Calculated properties

As measured, TiPd3 (Pm-3m) has a volume of 13.94 Å³/atom (diffraction). With revPBE, we obtain for L12 TiPd3 (Pm-3m) a V/N of 15.4 Å³/atom.
Calculations on an ultrathin sheet of Cl₆NbRb with r²SCAN yield a hole eff. mass (directional harmonic avg.) of 1.445 m0.
With GLLB-SC, we obtain for orthorhombic GeSi₅ (Pmma) (-2.4% uniaxial strain along [010], other dimensions held) a calculated minimum direct band gap of 0.728 eV.
With LDA, we obtain for rhombohedral AgCu₂Sn (R3̄m) (at 4.5 GPa) a density of states N(E) averaged over approximately EF ± 0.2 eV of 0.215 states/eV per atom.
As measured, TiO2 (anatase, I41/amd) at ambient pressure has a smallest direct gap of 3.5 eV. With GW (G₀W₀@PBE), we obtain for anatase (titanium(IV) oxide) (at 12 GPa) a calculated minimum direct band gap of 4.027 eV.
Calculations on Rb2PbSnBr6 (P4/mmm) with PET-OMat-S (machine-learned potential) yield a V/N of 41.8 Å³/atom.
With PBE+D3(BJ), we obtain for hexagonal ordered GaSe₀.₅S₀.₅ (P6̄m2) (P-6m2 order with 33% unlike pairs) a lattice parameter a of 3.694 Å, a c-axis lattice parameter of 15.60 Å, a crystal density of 4.511 g cm⁻³ and an average nearest-neighbor distance of 2.417 Å.
With AM05, we obtain for InHgO (P4/mmm) a density of states N(E) averaged over approximately EF ± 0.2 eV of 0.397 states/eV per atom and a mean magnitude of the group velocity on the Fermi surface of 7.106 10⁵ m/s.
As measured, unstrained BaTiO3 (P4mm) has an electron mass of 6.5 m_e. Calculations on tetragonal perovskite barium metatitanate (-1.5% biaxial strain in the (100) plane) with LDA yield an electron band mass of 0.54 m0.
With GGA-PBEsol, we obtain for tetragonal N₂OZr₂ (I4/mmm) (at 4.5 GPa) a lattice parameter a of 3.944 Å, a c-axis lattice parameter of 10.96 Å, a crystal density of 4.413 g cm⁻³ and an average nearest-neighbor distance of 2.016 Å.
Calculations on trigonal C₆PbSi₅ (P31m) with GGA-PBEsol yield an elastic Debye temperature θD of 805.0 K.
With r²SCAN, we obtain for hcp zinc metal (P6₃/mmc) (at 5 GPa) a density of states N(E) averaged over approximately EF ± 0.2 eV of 0.179 states/eV per atom.